Computed values

Compound & Symmetry & System & Theory & Remark & Calculated smallest direct gap [eV] & expt. \\
\hline
SrV2O6 & C2/m & (110) surface, 10.0 Å film & r²SCAN & doubtful: the cells may differ in a second way, such as a distortion that only some of them made, so their differences needn't come from the stated change & 2.959 & - \\
AgF$_2$ & I4/mcm & - & MS0 & - & 0.364 & AgF2 (alpha-AgF2, Pbca): band gap 2.2 eV (ceramic, spectroscopic ellipsometry) \\
(010)-oriented LiCdInSe$_3$ surface & Cm & 8.4 Å thick film & HSE & - & 2.697 & - \\
(11$\bar{2}$0)-oriented CsLaTe$_2$ surface & R3m & 4.7 Å thick film & HSE & - & 3.049 & - \\